Zn4SbPI2 [I-4, tetragonal] / HSEsol / volume: 28 Å³ per atom
monoclinic germanium monoarsenide / r2SCAN+D4 / volume: 24 Å³ per atom
Ta2O3Cl3 [P4/mmm, tetragonal] / r2SCAN meta-GGA / volume: 30 Å³ per atom
NaCrF4 [P21/c, monoclinic] / r2SCAN+U / volume: 12 Å³ per atom; vs observed: volume 12.66 Å³/atom (diffraction)
GdScWO6 [P2/c] / r2SCAN+U / volume: 12 Å³ per atom
CsSnCl3 (cesium trichlorostannate) [P63mc, hexagonal] / DFT (PBE) / volume: 41 Å³ per atom; vs observed: CsSnCl3 (Pm-3m): volume 33.35 Å³/atom (diffraction)
K2MgCl2F2 [I4/mmm, tetragonal] / r2SCAN meta-GGA / volume: 19 Å³ per atom
V2Pt [Pnma], no spin / DFT (PBE) / volume: 14 Å³ per atom
B2O3 (boric oxide) [R-3c, rhombohedral] / DFT (PBE) / volume: 6 Å³ per atom; vs observed: B2O3 (P3121): volume 9.05 Å³/atom (diffraction)
LaPt2B2C (lanthanum platinum borocarbide) [I4/mmm, tetragonal] / r2SCAN meta-GGA / volume: 14 Å³ per atom
Al2V3Mo7O18 [P1] / r2SCAN+U / volume: 11 Å³ per atom
ZrBr [P-3m1] / r2SCAN+rVV10 / volume: 25 Å³ per atom; vs observed: ZrBr (R-3m): volume 24.86 Å³/atom (diffraction)